We ran hybrid DFT (HSE06) on Ag1 Au4 Ba2 Sb3 (P-4m2, No. 115) and found that its theoretical band gap is 0.00 eV. We ran DFT (r2SCAN) on PtIn (P63/mmc) and found that its theoretical band gap is 0.00 eV. We ran hybrid DFT (HSE06) on N4 Nb1 V3 (I4/mmm, No. 139) and found that its theoretical band gap is 0.00 eV. When As1 N1 O1 (P-4, No. 81) is calculated with sX-LDA, the theoretical band gap is 2.96 eV. We ran GW (G₀W₀@r2SCAN) on Cl4 Ir4 O1 S3 (P3m1, No. 156) and found that its theoretical band gap is 2.12 eV. When As1 Ni5 Te2 (I4/mmm, No. 139) is calculated with hybrid DFT (HSE06), the theoretical band gap is 0.00 eV. We ran hybrid DFT (HSE06) on Pt1 Se1 (P42/mmc, No. 131) and found that its theoretical band gap is 1.00 eV. We ran DD-r2SCANH on Ga2 S1 Se1 Te1 (Cc, No. 9) and found that its theoretical band gap is 2.06 eV. We ran hybrid DFT (HSE06) on Pb1 Si1 Ti10 (C2/m, No. 12) and found that its theoretical band gap is 0.00 eV. We ran TM on Au1 B4 (R-3m, No. 166) and found that its theoretical band gap is 0.00 eV. When Cd1 Cu2 Se3 Sn1 Te1 (Cm, No. 8) is calculated with hybrid DFT (HSE06), the theoretical band gap is 0.68 eV. When Ag3 Cu1 Sr2 Te4 (C222, No. 21) is calculated with hybrid DFT (HSE06), the theoretical band gap is 1.29 eV. We ran sX-LDA on B2 Ba1 Ca1 O5 (C2, No. 5) and found that its theoretical band gap is 5.75 eV. We ran revTPSS on RuSe2 (P42/mnm) and found that its theoretical band gap is 0.00 eV. When RuSe2 (pyrite, Pa-3) is measured, the optical gap is 1.0 eV (polycrystal). We ran hybrid DFT (HSE06) on Cd1 Pd7 (Fm-3m, No. 225) and found that its theoretical band gap is 0.00 eV. When Mn2 O6 Zr1 (P-31m, No. 162) is calculated with r2SCAN0 (remark: not the ground state), the theoretical band gap is 4.56 eV. When Ag1 Pt8 (I4/mmm, No. 139) is calculated with hybrid DFT (HSE06), the theoretical band gap is 0.00 eV. When Be1 P2 Sb2 Si2 Zn1 (C2, No. 5) is calculated with LC-ωPBE, the theoretical band gap is 5.12 eV. We ran DD-RSH-CAM on Al1 B3 N4 (P-43m, No. 215) (-1.5% uniaxial strain along [110], other dimensions held) and found that its theoretical band gap is 5.73 eV. When B1 Te1 (R3m, No. 160) is calculated with hybrid DFT (HSE06), the theoretical band gap is 2.00 eV. When downeyite (SeO2) (+0.75% shear strain between [110] and [001]) is calculated with HISS, the theoretical band gap is 5.86 eV. When Zr2N2S (P-3m1) is calculated with revM06, the theoretical band gap is 3.09 eV. In the lab, Zr2N2S (P63/mmc) shows an optical gap of 2.9 eV (film, nanostructure, 99 nm, ellipsometry). When Mg3 Rh4 Ti1 (P4/mmm, No. 123) is calculated with WC, the theoretical band gap is 0.00 eV. We ran hybrid DFT (HSE06) on AgCuIn2Te4 (I-4) and found that its theoretical band gap is 0.99 eV.